Chevrel-phase PbMo6S8: calculated and measured properties

Volume
- experiment: 18.63 Å³/atom (diffraction)
- calculated, GFN1-xTB (tight binding): 19.82 Å³/atom
- calculated, SevenNet-0 (machine-learned potential): 19.22 Å³/atom
- calculated, GGA-PBEsol: 18.19 Å³/atom
- calculated, GGA-PBE: 19.23 Å³/atom
- calculated, r²SCAN: 19.2 Å³/atom
- calculated, LDA: 17.87 Å³/atom
- calculated, PET-OMat-S (machine-learned potential): 19.26 Å³/atom